compound; symmetry; case; theory; volume [Å^3/atom]; measured
ordered W0.5Mo0.5Ge2; C2/m, #12; -; PET-OMat-S (machine-learned potential); 15; -
NiSrBa2O4; C2/c, #15; -; r²SCAN+rVV10; 17; -
Pt2ZrS2Te4; P3m1, #156; +0.75% (0001) biaxial strain; LDA; 23; -
InBNP; P3m1, #156; pressure: 5 GPa; r2SCAN; 13; -
Ta3Ru; Immm; -; rev-vdW-DF2; 17; -
Cu3Sc4; R-3m, #166; -; PBEsol; 18; -
PbCd3Se4; Cm; -; r²SCANh; 29; -
K2GaYO4; P2/m; -; HISS+SOC; 14; -
AlB2P2As; I-4m2, #119; +2% (001) biaxial strain; r2SCAN; 16; -
Cu; R-3m, #166; -; LDA; 11; Cu (Fm-3m): volume 11.81 Å³/atom (diffraction)
PtZrHf2S8; C2/m, #12; -; PBEsol; 21; -
AgPd; P3m1; -; LDA; 15; -